Calculated properties

rock-salt SrO by OFR2 -> atomic volume 16.9 Å³ per atom [measured: volume 17.18 Å³/atom (diffraction)]
ordered Ba0.5Ca0.5AuP (P-3m1), at the lattice parameters of BaCaAg2P2 by r²SCAN-L -> computed band-gap energy 0.00 eV